D03 triiron aluminide by DFT (LDA) → magnetic moment 1.44 μ_B/atom [lab value: saturation moment per atom = 1.3 μB]
Ca₃GeO (space group Imma), +2.25% isotropic strain within the (001) plane by MACE-MPA-0+D3(BJ) (machine-learned potential) (remark: without LO-TO splitting) → highest phonon wavenumber at q = 0 (without LO–TO splitting) 348 1/cm
Co₂P₂Y (space group I4/mmm) by HSE12s → computed bandgap 0.00 eV
FeTe (ferrous telluride) (space group P6₃/mmc) by DFT (r2SCAN) → average volume per atom 20.0 Å³ per atom [lab value: volume = 17.67 Å³/atom (diffraction)]
full-Heusler AlCo₂Fe, -0.75% uniaxial deformation along [111] by DFT-PBEsol → lowest Γ-point phonon frequency excluding acoustic modes (imaginary reported as negative) 248.9 1/cm
Au₂CsPSe₄ (space group I222), pressurized to 1.5 GPa by HISS → computed bandgap 2.35 eV
Al₃As₂Sb (space group Imm2), +4.5% isotropic strain within the (010) plane by DFT (r2SCAN) → strain energy 43.08 meV/atom, average in-plane stress (tensile positive) 5.817 GPa
chalcostibite copper antimony disulphide, +2.4% isotropic strain within the (100) plane by DFT (r2SCAN) → lowest Γ-point phonon frequency excluding acoustic modes (imaginary reported as negative) 31.47 1/cm, lattice thermal conductivity (κxx + κyy + κzz)/3 at room temperature 2.726 W m⁻¹ K⁻¹, lattice thermal conductivity (κxx + κyy + κzz)/3 at room temperature with one isotope per element 2.735 W m⁻¹ K⁻¹ [lab value: unstrained CuSbS2 (Pnma): thermal conductivity = 1.5 W/(m K) (300 K)]
Y2C (space group Cmcm) by AM05 → electronic DOS in a window of about ±0.2 eV centered on the Fermi energy 0.944 states/eV per atom
S₅SeZr₃ (space group R3), -0.5% isotropic strain within the (0001) plane by HSE06+D3 (remark: without LO-TO splitting) → highest phonon wavenumber at q = 0 (without LO–TO splitting) 338 1/cm
MgO₃Zn₂ (space group Immm) by DFT-PBEsol → computed smallest direct gap 2.371 eV [lab value: MgO3Zn2 (alloy, P63mc): band gap = 3.99 eV (film, optical transmission)]
AgCuIn2Se4 (space group I-4), at 4 GPa by hybrid DFT (HSE06) → computed bandgap 0.97 eV [lab value: AgCuIn2Se4 (alloy, I-42d): band gap = 1.14 eV (film, optical absorption)]